formula, symmetry, system, method, result, experiment
Cu3Zn, P63/mmc, -, optPBE-vdW, "near-Fermi-level density of states (DOS, window half-width ≈ 0.2 eV) 0.267 states/eV per atom", -
BeCd2Hg2Te5, P1, -, WC, theoretical bandgap 0.40 eV, -
Ti2Ag, "I4/mmm, no. 139", uniaxial [001] strain of -0.5%, EAM (force field), lowest Γ-point phonon frequency excluding acoustic modes (imaginary reported as negative) 113.3 cm^-1, -
ordered Cd0.25Hg0.75S0.25Te0.75, "Amm2, no. 38", +0.8% biaxial strain parallel to (001), PET-OMAD-S (machine-learned potential), total energy per atom referenced to zero strain 0.365 meV/atom; mean biaxial stress (tension positive) 0.226 GPa, -
Cu2SiSeTe2, "Cmc2_1, no. 36", -, DFT-PBEsol, elastic Debye temperature θ_D 253.4 K, -
Sr2ScO3H, "I4mm, no. 107", lattice parameters set to Sr2AlO3H values, DFT-r2SCAN, static dielectric constant ε_0 12.5, -
chalcopyrite cadmium germanium arsenide, "I-42d, no. 122", uniaxial [110] strain of -3%, DFT-HSE06, theoretical lowest direct band-gap energy E_dir 0.574 eV; total energy per atom referenced to zero strain 6.395 meV/atom; uniaxial stress (tension positive) -2.702 GPa, unstrained CdGeAs2 (I-42d): band gap 0.57 eV
Lu2S2Te, "Immm, no. 71", -, DFT-PBEsol, enthalpy of formation -1.80 eV per atom, -